compound, space group, system, method, result, experiment
orthorhombic potassium beryllium fluoride K₂BeF₄, "Pnma, orthorhombic", -, r2SCAN0, V/N 14 Å^3/atom, volume = 14.41 Å³/atom (diffraction)
orthorhombic intermetallic KYSn, "Pnma, orthorhombic", -, PBE, "calculated smallest direct band-gap energy Eg,dir 0.71 eV", -
rhombohedral H₃OCoBr₃, "R3c, rhombohedral", -, r2SCAN, net magnetization 0.0 μB/atom, -
monoclinic potassium thorium chloride K₂ThCl₆, "P2₁/c, monoclinic", -, r2SCAN+rVV10, V/N 31 Å^3/atom, -
Li3Bi-type Na₃N, -, -, r2SCAN, ΔHf 0.4 eV atom⁻¹, -
trigonal cesium copper oxide CsCu₃O₂, "P3̄m1, trigonal", -, r2SCAN, mass density 4.68 g/cc; formation energy with respect to competing phases -15 meV atom⁻¹; E_coh 3.83 eV atom⁻¹, -
monoclinic ThI₃F, "C2/m, monoclinic", -, r2SCAN+rVV10, mass density 5.57 g/cc; formation energy with respect to competing phases 76 meV atom⁻¹; E_coh 4.41 eV atom⁻¹, -
Ba2OTe, P4/nmm, -, r2SCAN+rVV10, mass density 5.48 g/cc; formation energy with respect to competing phases -47 meV atom⁻¹; E_coh 4.97 eV atom⁻¹, -
rhombohedral magnesium chromium vanadium oxide MgCrV₂O₆, "R3, rhombohedral", -, r2SCAN, ΔHf -2.6 eV atom⁻¹, -
tetragonal gallium vanadium oxide GaVO₄, "I4̄, tetragonal", -, HSE06, "calculated smallest direct band-gap energy Eg,dir 5.28 eV", -
orthorhombic CaB₂O₄, "Aea2, orthorhombic", -, "r2SCAN, static, by perturbation theory", static Kurtz–Perry coefficient dKP 1.16 pm/V; static SHG d_max (parallel polarizations) 1.73 pm/V, -
hexagonal WCrSi₄N₈, "P6̄m2, hexagonal", -, r2SCAN+rVV10, calculated band-gap energy 0.1 eV, -
trigonal Bi₂Mg₃, -, -, HSE06, "calculated smallest direct band-gap energy Eg,dir 0.38 eV", -
LaSbTe, P4/nmm, -, PBE, V/N 32 Å^3/atom, -
tetragonal intermetallic Ta₆MnNi₂, "I4/mcm, tetragonal", spin-paired calculation, r2SCAN, mass density 14.94 g/cc; E_coh 6.83 eV atom⁻¹; total DOS at the Fermi energy 1.00 per eV per atom, -
monoclinic double perovskite FeCoLa₂O₆, -, -, r2SCAN, ΔHf -2.7 eV atom⁻¹, -